DFT results

InAlGa2O6 (space group R3) by PBE -> lattice constant a 5.132 Å, lattice constant c 13.82 Å, density 5.961 g/cm³, mean distance to the nearest neighbour 1.956 Å, shortest distance from In to its first shell of neighbours 2.109 Å, longest distance from In to its first shell of neighbours 2.287 Å
Fe5Pt3Ni2 (space group P2/m, #10) by LDA -> lattice constant a 6.279 Å, lattice constant b 2.608 Å, lattice constant c 7.648 Å, density 13.49 g/cm³, mean distance to the nearest neighbour 2.481 Å, β of the conventional cell 105.2 °
Cs2MnTe2 (space group Ibam, #72), -3% uniaxial strain parallel to [010] by r2SCAN -> lattice constant a 8.105 Å, lattice constant b 14.96 Å, lattice constant c 7.278 Å, density 4.333 g/cm³, mean distance to the nearest neighbour 3.196 Å, shortest distance from Mn to its first shell of neighbours 2.780 Å; vs experiment: Cs2MnTe2 (Ibam): a = 7.963, b = 15.198, c = 7.139 Å (crystal structure determination, on the paper's own axes)
CaCuAlSb2 (space group P3m1), +1.5% biaxial strain in the (0001) plane by PBEsol -> lattice constant a 4.454 Å, lattice constant c 7.469 Å, density 4.841 g/cm³, mean distance to the nearest neighbour 2.714 Å, shortest distance from Sb to its first shell of neighbours 2.589 Å, longest distance from Sb to its first shell of neighbours 2.762 Å
RuCo3GeSi3 (space group R3), at 7.5 GPa by PBEsol -> lattice constant a 6.285 Å, lattice constant c 7.859 Å, density 8.057 g/cm³, mean distance to the nearest neighbour 2.315 Å, mean distance from the Ru site to its 13 nearest neighbours 2.581 Å
Sc2TaSbN4 (space group P-6m2, #187) by PBE -> lattice constant a 3.152 Å, lattice constant c 11.13 Å, density 7.781 g/cm³, mean distance to the nearest neighbour 2.254 Å
BaPbN2C2S2Cl2 (space group Pm, #6), -0.8% uniaxial strain parallel to [010] by PBEsol -> lattice constant a 5.734 Å, lattice constant b 4.388 Å, lattice constant c 8.599 Å, density 4.138 g/cm³, mean distance to the nearest neighbour 1.955 Å, shortest distance from S to its first shell of neighbours 1.622 Å
K3TaNb2O9 (space group Cm, #8) by PBEsol -> lattice constant a 5.649 Å, lattice constant b 16.93 Å, lattice constant c 4.006 Å, density 5.443 g/cm³, mean distance to the nearest neighbour 2.090 Å, β of the conventional cell 90.08 °
Fe2CoPd3Ni2 (space group Pmmm), +3% biaxial strain in the (100) plane by LDA -> lattice constant a 3.438 Å, lattice constant b 3.818 Å, lattice constant c 7.449 Å, density 10.31 g/cm³, mean distance to the nearest neighbour 2.496 Å, shortest distance from Pd to its first shell of neighbours 2.501 Å
TiPdSi2 (space group P2_1/m, #11), at 6 GPa by PBEsol -> lattice constant a 4.827 Å, lattice constant b 3.501 Å, lattice constant c 6.703 Å, density 6.178 g/cm³, mean distance to the nearest neighbour 2.396 Å, shortest distance from Ti to its first shell of neighbours 2.522 Å
HfZrCN (space group R3m, #160), -2.25% isotropic strain within the (0001) plane by PBEsol -> lattice constant a 3.169 Å, lattice constant c 16.13 Å, density 10.50 g/cm³, mean distance to the nearest neighbour 2.258 Å, shortest distance from Zr to its first shell of neighbours 2.274 Å, longest distance from Zr to its first shell of neighbours 2.296 Å
HfTi2N3 (space group P-3m1, #164) by PBEsol -> lattice constant a 3.059 Å, lattice constant c 7.423 Å, density 8.733 g/cm³, mean distance to the nearest neighbour 2.143 Å
BiCoO2S (space group Pmm2, #25), at 1.5 GPa by rev-vdW-DF2 -> lattice constant a 3.545 Å, lattice constant b 4.226 Å, lattice constant c 4.863 Å, density 7.566 g/cm³, mean distance to the nearest neighbour 2.049 Å, shortest distance from Bi to its first shell of neighbours 2.510 Å
Ti5C2N3 (space group I4/mmm), -1% biaxial strain in the (110) plane by PBEsol -> lattice constant a 2.988 Å, lattice constant c 20.98 Å, density 5.414 g/cm³, mean distance to the nearest neighbour 2.093 Å, shortest distance from C to its first shell of neighbours 2.088 Å, longest distance from C to its first shell of neighbours 2.128 Å
Sc3Al2N5 (space group Immm), +0.5% biaxial strain in the (001) plane by PBEsol -> lattice constant a 3.061 Å, lattice constant b 4.409 Å, lattice constant c 15.19 Å, density 4.194 g/cm³, mean distance to the nearest neighbour 2.124 Å, shortest distance from N to its first shell of neighbours 2.085 Å
Cs2SnGeCl6 (space group P4/mmm, #123), at 8 GPa by PBEsol -> lattice constant a 5.042 Å, lattice constant c 10.05 Å, density 4.356 g/cm³, mean distance to the nearest neighbour 2.695 Å, mean distance from the Cs site to its 12 nearest neighbours 3.561 Å